BaCu2HfSe4 (I222)
functional: r2SCAN
atomic volume: 27.2 Å^3/atom

NbIrPb (F-43m)
functional: LDA
atomic volume: 20.2 Å^3/atom

ordered BaScCuTe1.5Se1.5 (Cm)
functional: r2SCAN
atomic volume: 27.4 Å^3/atom

Ga6AlInAs7Sb (Cm)
functional: r2SCAN
atomic volume: 24.1 Å^3/atom

Hf3CoNi2Al3 (P-62m)
functional: SevenNet-0 (machine-learned potential)
atomic volume: 15.6 Å^3/atom

MgGa2SnAs4 (I-42m)
functional: r2SCAN
atomic volume: 25.1 Å^3/atom

Pt4CoNiCu8 (P2/m)
functional: PBEsol
atomic volume: 12.6 Å^3/atom

BiSb3S2Te4 (Pm)
functional: PET-OMat-S+D3(BJ) (machine-learned potential)
atomic volume: 29.6 Å^3/atom

CaAu2Al (Cmcm)
functional: PBEsol
atomic volume: 20.1 Å^3/atom

BaZnSe2 (P42/m)
functional: r2SCAN
atomic volume: 35.8 Å^3/atom

Hf3TiSe8 (P2/m)
functional: rVV10
atomic volume: 25.0 Å^3/atom

Mg2GeO4 (Pbam)
functional: PBEsol
remark: doubtful: this method may have relaxed the cell to another structure than the given one
atomic volume: 9.5 Å^3/atom
measured: Mg2GeO4 (Fd-3m): volume 10.01 Å³/atom (diffraction)

matlockite-type BaFI (P4/nmm)
functional: AM05
atomic volume: 29.0 Å^3/atom
measured: volume 28.74 Å³/atom (diffraction)

AgSbTe2 (C2/m)
functional: r2SCAN
atomic volume: 28.3 Å^3/atom
measured: AgSbTe2 (P4/mmm): volume 27.91 Å³/atom (293 K, diffraction)

SrOs2O6 (P-31m)
functional: SevenNet-l3i5 (machine-learned potential)
atomic volume: 14.4 Å^3/atom

ordered Cd0.125Hg0.125Zn0.75Te0.375Se0.625 (Cm)
functional: PBEsol
atomic volume: 25.9 Å^3/atom

Hf3ZrO2 (C2/m)
functional: r2SCAN
atomic volume: 15.4 Å^3/atom

NiAu2Zn3 (P4/mmm)
functional: HSE06
atomic volume: 14.6 Å^3/atom

Ni10PbSiAs2 (I4/mmm)
functional: HSEsol
atomic volume: 12.0 Å^3/atom

Li2MgZrSe2S2 (P2/m)
functional: PET-MAD-S 1.6 (machine-learned potential)
atomic volume: 19.3 Å^3/atom

Sc6CN2 (C2/m)
functional: r2SCAN
atomic volume: 16.5 Å^3/atom

chalcopyrite-ordered GaAs0.5Sb0.5
functional: PBEsol
atomic volume: 25.7 Å^3/atom

PtFe (Pmma)
functional: PBEsol
atomic volume: 13.4 Å^3/atom
measured: PtFe (P4/mmm): volume 13.70 Å³/atom (diffraction)

YNi4InAl2 (C2/m)
functional: r2SCAN
atomic volume: 15.6 Å^3/atom